Calculated properties

Task: estimate the PET-OMat-S (machine-learned potential) result for GaAlN₂ in P3m1 (+0.75% equibiaxial strain in (11-20)).
Answer: total energy per atom referenced to zero strain 1.481 meV atom⁻¹ and average in-plane stress (tensile positive) 2.856 GPa

Q: What does GGA-PBE give for Y₃Mn₄Si₄ in Immm?
A: The cell length a is 4.071 angstrom, the unit-cell parameter b is 6.789 angstrom and the lattice parameter c is 13.55 angstrom.

Task: estimate the GGA-PBE result for YIn₂Ga₉N₁₂ in P1 (+1.5% equibiaxial strain in (010)) (remark: doubtful).
Answer: hole effective mass (harmonic mean over directions) 0.385 mₑ

Task: estimate the GGA-PBE result for Fe₄Co₃Ni in I4/mmm (-1.2% equibiaxial strain in (100)).
Answer: electronic DOS in a window of about ±0.2 eV centered on the Fermi energy 1.038 states/eV per atom, spin polarisation in the vicinity of the Fermi level -70.21 %, largest single-site spin moment (m_max) 2.766 μB, total energy per atom referenced to zero strain 3.796 meV atom⁻¹ and average in-plane stress (tensile positive) -4.451 GPa

Q: What does rev-vdW-DF2 give for LiPd2Sn in Fm-3m?
A: The elastic constant C44 is 50.83 GPa and the Poisson's ratio (Voigt–Reuss–Hill average) is 0.420.

Task: estimate the GGA-PBE result for Ba₂CaWO₆ (barium calcium tungstate) in I4/m (remark: without LO-TO splitting).
Answer: highest phonon wavenumber at q = 0 (without LO–TO splitting) 788 cm-1
Experimentally, Ba2CaWO6 (I4/m) has a highest zone-centre phonon of 834 cm⁻¹ (powder, Raman).

Task: estimate the GGA-PBEsol result for Ba₂TiRuO₆ in P4/mmm.
Answer: lowest zone-centre optic mode frequency (negative when imaginary) 75.42 cm-1

Task: estimate the GGA-PBE result for B27 titanium monosilicide.
Answer: V/N 15 Å^3/atom

Task: estimate the PET-OMat-S (machine-learned potential) result for Zn₂SeTe in R3m (remark: without LO-TO splitting).
Answer: highest phonon wavenumber at q = 0 (without LO–TO splitting) 197 cm-1

Task: estimate the HSEsol result for Pb₂BiVO₆ in Amm2.
Answer: calculated band-gap energy 2.0 eV

Q: What does PET-OMAD-S (machine-learned potential) give for Ag₆InSi in P4/mmm?
A: The V/N is 17 Å^3/atom.

Q: What does GGA-PBE give for HfIr₂NiSi₄ in Pm (+0.8% equibiaxial strain in (010))?
A: The maximum distance from Hf to its first-shell neighbors is 3.206 angstrom and the out-of-plane strain normal to (010) is -0.790 %.

Task: estimate the GGA-PBEsol result for HfFeSe in F-43m (-1.2% strain applied along the [111] axis).
Answer: calculated band-gap energy 0.0 eV

Q: What does GGA-PBE give for GaAlO₃ in Cm (-1.6% equibiaxial strain in (001))?
A: The cell length a is 11.99 angstrom, the unit-cell parameter b is 2.963 angstrom, the lattice parameter c is 5.844 angstrom, the density is 4.766 g cm⁻³, the mean nearest-neighbour distance is 1.834 angstrom and the distance from gallium to the closest atom in its first coordination shell is 1.832 angstrom.

Task: estimate the GGA-PBEsol result for TiSi₂O₆ in C2 (+1% equibiaxial strain in (100)).
Answer: lowest zone-centre optic mode frequency (negative when imaginary) 74.43 cm-1, orientationally averaged electronic relative permittivity ε_r,∞ 2.856 and n_avg (long-wavelength limit, mean over directions) 1.690

Q: What does optB88-vdW give for Zr₂S₃Te in P3m1 (in the unit cell of W₂S₃Te)?
A: The electronic DOS in a window of about ±0.2 eV centered on the Fermi energy is 0.664 states/eV per atom.

Task: estimate the GGA-PBE result for TiN (titanium nitride) in P6₃/mmc (in the unit cell of MoN).
Answer: electronic DOS in a window of about ±0.4 eV centered on the Fermi energy 0.629 states/eV per atom

Q: What does PW91 give for Ge₆STe₅ in P1 (remark: doubtful: it includes the strain energy of another functional's geometry)?
A: The formation enthalpy is -0.1 eV atom⁻¹.

Q: What does r²SCAN give for W₄Mo₃N₇ in P-6m2?
A: The electronic DOS in a window of about ±0.4 eV centered on the Fermi energy is 0.540 states/eV per atom.

Q: What does LDA give for Sn7Si9 in R3m (-4.5% biaxial strain in the (0001) plane, other dimensions held)?
A: The total energy per atom referenced to zero strain is 55.79 meV atom⁻¹ and the average in-plane stress (tensile positive) is -8.522 GPa.

Q: What does AM05 give for Ta₂Nb₃N₅ in C2/m (P = 8 GPa)?
A: The V/N is 10 Å^3/atom.

Task: estimate the r²SCAN result for α-bismuth.
Answer: V/N 37 Å^3/atom
Experiment gives Bi (R-3m) a volume of 35.07 Å³/atom (78 K, diffraction).

Q: What does r²SCAN give for ZnO (zinc oxide) (+1% strain applied along the [0001] axis)?
A: The calculated band-gap energy is 1.1 eV.
Experiment gives unstrained ZnO (P63mc) a band gap of 3.4 eV (298 K).

Task: estimate the PBE+D3(BJ) result for ZrMo3Se3Te5 in Pm (+2.25% biaxial strain in the (001) plane, other dimensions held).
Answer: electronic DOS in a window of about ±0.4 eV centered on the Fermi energy 0.507 states/eV per atom, total energy per atom referenced to zero strain 10.24 meV atom⁻¹ and average in-plane stress (tensile positive) 3.075 GPa